First-principles data

rock salt ZnS in Fm-3m by DFT (PBEsol) -> B_0 100 GPa [experiment: bulk modulus 103.6 GPa (6-coordinate, high-pressure phase)]
ordered CdS₀.₂₅Se₀.₅Te₀.₂₅ in P3m1 by PET-MAD-S 1.6 (machine-learned potential) -> B_0 47 GPa
HfTi2NbSi4 in Pmmm by PET-OMAD-S (machine-learned potential) -> B_0 139 GPa
ordered Sn₀.₁Ge₀.₉ in Imm2 by PET-MAD-S 1.6 (machine-learned potential) -> B_0 57 GPa
Au2 F1 I1 in Amm2 by PBE+D3(BJ) -> B_0 40 GPa
Ge2CO6 in C2, on the lattice of Si2CO6 by DFT (PBEsol) -> B_0 101 GPa
Cu1 In2 Li1 S4 in I-4 by DFT (PBE) -> B_0 49 GPa
ordered In₀.₅Al₀.₅P₀.₅Sb₀.₅ in R3m by PET-OMat-S (machine-learned potential) -> B_0 53 GPa
ordered Zr₀.₂₅Ti₀.₇₅Si₀.₅Ge₀.₅ in Pm by PET-OMat-S (machine-learned potential) -> B_0 133 GPa
Co2 Fe3 Pd1 in P4/mmm by PET-OMat-S (machine-learned potential) -> B_0 173 GPa
C5 Hf4 Ta1 in R-3m by PET-OMAD-S (machine-learned potential) -> B_0 245 GPa
Al3 As1 P2 in P-3m1 by GFN1-xTB (tight binding) -> B_0 88 GPa
Hf1 N7 Ta2 W4 in C2/m by SevenNet-0 (machine-learned potential) -> B_0 295 GPa
AlTaO4 in I-4m2 by MACE-MPA-0 (machine-learned potential) -> B_0 175 GPa
ordered Hg₀.₅Cd₀.₅S₀.₇₅Se₀.₂₅ in P3m1 by SevenNet-l3i5 (machine-learned potential) -> B_0 49 GPa
ordered GaP₀.₆As₀.₄ in R3m by GFN1-xTB (tight binding) -> B_0 64 GPa
MgZnSn2O6 in R3 by MACE-MPA-0 (machine-learned potential) -> B_0 167 GPa
Co1 Fe14 Ni1 in Cmmm by MACE-MPA-0 (machine-learned potential) -> B_0 200 GPa
Pb1 S1 in P6₃/mmc by DFT (PBEsol) -> B_0 58 GPa [experiment: Pb1 S1 (Fm-3m): bulk modulus 58.6 GPa (295 K, Voigt-Reuss-Hill average of measured elastic constants)]
Ca1 Cl1 Mo1 Te2 in I-4m2 by PET-OMat-S (machine-learned potential) (remark: doubtful: it relaxed to a cell whose proportions differ from the given one's by over 8%) -> B_0 28 GPa
Ga2 N3 Y1 in P-3m1 by PET-MAD-S 1.6+D3(BJ) (machine-learned potential) -> B_0 215 GPa
Cu1 Fe1 in P-6m2 by SevenNet-0 (machine-learned potential) -> B_0 125 GPa
Pb1 Si6 Sn1 in R3m by DFT (PBE) -> B_0 65 GPa
Bi1 Ca4 O1 Sb1 in I4mm by MACE-MPA-0 (machine-learned potential) -> B_0 44 GPa
Si3Ge3N8 in C2 by PET-MAD-S 1.6 (machine-learned potential) -> B_0 242 GPa
Ag1 Ru3 in Pm-3m by PET-OMat-S (machine-learned potential) -> B_0 233 GPa
B1 ScP by SevenNet-0 (machine-learned potential) -> B_0 92 GPa
Cu by rVV10 -> B_0 136 GPa [experiment: bulk modulus 142 GPa (fcc)]
Co1 Pt1 Ru1 Si6 in Cmcm by MACE-MPA-0 (machine-learned potential) -> B_0 149 GPa
Co1 Fe1 Pt6 in P4mm by SevenNet-l3i5 (machine-learned potential) -> B_0 244 GPa
ordered CuGa₀.₅Al₀.₅O₂ in P-3m1 by DFT (PBEsol) -> B_0 174 GPa
CsCl-type RhMg in Pm-3m by MACE-MPA-0 (machine-learned potential) -> B_0 107 GPa